{"formula": "cubic Ti2C", "case": "P_C center, 25% P-doped", "xc": "DFT-r2SCAN", "electronic density of states near the Fermi level (within about 0.4 eV) [states/eV per atom]": 0.719}
{"formula": "ordered Ga0.25Al0.75P0.25As0.75", "sg": "#156", "case": "As_Ga⁰ center, 32-atom supercell, referenced to the pure elements", "xc": "DFT (LDA)", "remark": "doubtful: it includes the strain energy of another functional's geometry", "defect formation energy [eV]": 1.9}
{"formula": "GaTaO4", "sg": "#30", "case": "(010) face, 11.6 Å thick", "xc": "DFT-PBEsol", "surface formation energy [J m-2]": 1.9}
{"formula": "HfPt3Se8", "sg": "#12", "xc": "HSE06+D3", "unit-cell edge length a [Å]": 13.55, "lattice constant b [Å]": 3.695, "cell length c [Å]": 12.52, "ρ [g/cm^3]": 8.320, "average nearest-neighbor distance [Å]": 2.512, "conventional unit cell angle β [°]": 117.3}
{"formula": "BeCu2SnTe4", "sg": "#82", "case": "Ag_Cu center (site 1 of 2), 1 out of 8", "xc": "PBE0", "computed energy separation between the highest filled and lowest empty states [eV]": 1.534}
{"formula": "ordered Hf2.5Zr0.5Fe4In", "sg": "#12", "xc": "DFT-r2SCAN", "ρ [g/cm^3]": 11.45, "average nearest-neighbor distance [Å]": 2.648, "unit-cell edge length a [Å]": 14.58, "lattice constant b [Å]": 4.399, "cell length c [Å]": 7.623, "conventional unit cell angle β [°]": 100.0}
{"formula": "Mn2ZnGa", "sg": "#123", "case": "Sn_Ga center, 1 out of 8", "xc": "DFT-r2SCAN", "unit-cell edge length a [Å]": 3.936, "cell length c [Å]": 3.708, "⟨dNN⟩ (dopant site, 12-fold coordination) [Å]": 2.787, "lattice volume change on a per-atom basis [%]": 5.027}
{"formula": "USn3", "sg": "#221", "xc": "DFT-HSE06", "remark": "not the ground state", "computed E_gap [eV]": 0.0, "observed": "band gap = 0 eV (a metal, no gap)"}
{"formula": "FrK2H3", "sg": "#164", "case": "(11-20) face, 8.3 Å thick", "xc": "PET-MAD-S 1.6 (machine-learned potential)", "surface formation energy [J m-2]": 0.2}
{"formula": "KAuSe", "sg": "Cmcm", "case": "Hg substituting for Au, 1 in 8", "xc": "GW (G0W0@HSE06)", "computed energy separation between the highest filled and lowest empty states [eV]": 1.482}
{"formula": "beta-MoSi2", "xc": "vdW-DF3-opt1", "volume [A^3/atom]": 13, "observed": "MoSi2 (I4/mmm): volume = 13.42 Å³/atom (diffraction)"}
{"formula": "FePd2Au", "sg": "#123", "case": "Ru_Fe center, 1 out of 8", "xc": "MS-B86bl", "electronic density of states near the Fermi level (within about 0.4 eV) [states/eV per atom]": 0.661, "spin polarisation in the vicinity of the Fermi level [%]": -33.50, "net magnetic moment of the simulation cell (spin only) [Bohr magnetons]": 27.39, "max. atomic spin moment ms [Bohr magnetons]": 3.332}
{"formula": "IrNiCuAl", "sg": "#216", "case": "(110) face, 6.2 Å thick", "xc": "HISS", "computed E_gap [eV]": 0.0}
{"formula": "Pd4Cu3Al2", "sg": "#164", "xc": "DFT-HSE06", "computed E_gap [eV]": 0.0}
{"formula": "Pt2Se3Te", "sg": "P2/m", "case": "neutral Se vacancy (site 3 of 3), 24-atom cell, from the pure elements", "xc": "SCAN+rVV10", "remark": "doubtful: it includes the strain energy of another functional's geometry", "defect formation energy [eV]": 2.2}
{"formula": "ZrNb2Mo", "sg": "P4/mmm", "case": "(110) surface, 6.8 Å film", "xc": "DFT-HSE06", "computed E_gap [eV]": 0.0}
{"formula": "Ti4TaN4", "sg": "#87", "case": "(100) face, 10.0 Å thick", "xc": "GAM", "remark": "doubtful: it includes the strain energy of another functional's geometry", "surface formation energy [J m-2]": 2.1}
{"formula": "RuO2", "sg": "#205", "case": "vanadium at the Ru position, 1 out of 8", "xc": "DFT-HSE06", "energy of substitution [eV]": -3.5}
{"formula": "NiCu5Al4", "sg": "#8", "xc": "DFT-r2SCAN", "electronic density of states near the Fermi level (within about 0.2 eV) [states/eV per atom]": 0.278}
{"formula": "FeCo2S4", "sg": "I41/amd", "case": "neutral S vacancy, 28-atom cell, from the pure elements", "xc": "DFT (LDA)", "remark": "doubtful: it includes the strain energy of another functional's geometry", "defect formation energy [eV]": 4.9}
{"formula": "Ba2In7Al", "sg": "P-4m2", "case": "neutral In vacancy (site 3 of 5), 30-atom cell", "xc": "SOGGA11", "electronic density of states near the Fermi level (within about 0.4 eV) [states/eV per atom]": 0.344}
{"formula": "NbRhPtPd", "sg": "#119", "case": "V_Rh⁰ center, 32 atoms/cell", "xc": "r²SCAN+SOC", "electronic density of states near the Fermi level (within about 0.4 eV) [states/eV per atom]": 0.635}
{"formula": "Cr2Fe5", "sg": "#139", "case": "(101) face, 8.4 Å thick", "xc": "DFT-r2SCAN", "remark": "doubtful", "total magnetic moment per atom [μ_B/atom]": 2.1}
{"formula": "Cs4AsP5", "sg": "Cm", "xc": "PET-OMat-S (machine-learned potential)", "E_form [eV/atom]": -0.5}
{"formula": "NbNi2Al3", "sg": "#123", "case": "V_Nb⁰ center, 24 atoms/cell", "xc": "DFT-PBEsol", "electronic density of states near the Fermi level (within about 0.4 eV) [states/eV per atom]": 0.473}
{"formula": "InGaNAs", "sg": "#160", "case": "(11-20) face, 3.7 Å thick", "xc": "DFT-r2SCAN", "IP [eV]": 5.5}
{"formula": "SrMg2PtGa", "sg": "#107", "xc": "DFT-PBEsol", "bulk modulus K [GPa]": 54}
{"formula": "Nb13Rh3", "sg": "#38", "case": "Pt_Rh center (next to 11 Nb and 3 Rh), 1 out of 6", "xc": "DFT-HSE06", "electronic density of states near the Fermi level (within about 0.4 eV) [states/eV per atom]": 0.643}
{"formula": "KLa2MnO5", "sg": "Immm", "xc": "DFT-r2SCAN", "total magnetic moment per atom [μ_B/atom]": 0.4}
{"formula": "ordered In0.5Ga0.5As0.375Sb0.625", "sg": "#8", "xc": "PET-OMat-S (machine-learned potential)", "bulk modulus K [GPa]": 44}
{"formula": "Cu6HfZr2As6", "sg": "P-31m", "xc": "DFT-r2SCAN", "E_form [eV/atom]": -0.6}
{"formula": "Zr3NbCo8", "sg": "#8", "xc": "DFT-r2SCAN", "remark": "doubtful: the average over energy may be far from the value at the Fermi level itself, and can even change the other way", "electronic density of states near the Fermi level (within about 0.4 eV) [states/eV per atom]": 1.234}